Computed values

HSE run on CsLiBr2 (I-42d) finished: computed band gap = 5.34 eV
G0W0 with spin-orbit coupling run on NaSbTe₂ (Cc) finished: computed band gap = 0.95 eV [measured: NaSbTe2 (alloy, Fm-3m): band gap 0.47 eV]
HSE run on GaO (Cmc2₁) finished: computed band gap = 2.96 eV
r²SCAN run on KTaMoO₆ (Cmm2) finished: computed band gap = 2.08 eV
r²SCAN run on Y₄SiAs₂Br (I4/mmm) finished: computed band gap = 0.00 eV
HSE run on AsTeI (P3̄m1) finished: computed band gap = 1.33 eV
HSE run on RbKNa₂O₂ (Pmma) finished: computed band gap = 3.69 eV
DD-r2SCANH with spin-orbit coupling run on SnF₂ (Ama2) finished: computed band gap = 6.48 eV